How well do first-principles methods describe AgOCN (P21/m)?

Formation energy
- calculated, HSE06+D3(BJ): -0.213 eV/atom
- calculated, r2SCAN+D4: -0.294 eV/atom
- calculated, r²SCAN: -0.285 eV/atom
- calculated, r2SCAN+D3(BJ): -0.308 eV/atom
- calculated, r2SCAN+rVV10: -0.29 eV/atom
- calculated, rev-vdW-DF2: -0.291 eV/atom
- calculated, rVV10: -0.328 eV/atom
- calculated, RPA@r2SCAN: -0.208 eV/atom
- calculated, SevenNet-l3i5+D3(BJ) (machine-learned potential): -0.264 eV/atom
- calculated, optB86b-vdW: -0.271 eV/atom
- measured: -21.1 kcal/mol, or -0.229 eV/atom (formation enthalpy, cyanate, 298 K)
- measured: -95.4 kJ/mol, or -0.2472 eV/atom (formation enthalpy, compiled standard thermodynamic table)
- measured: -22.8 kcal/mol, or -0.247 eV/atom (formation enthalpy, cyanate, 298 K)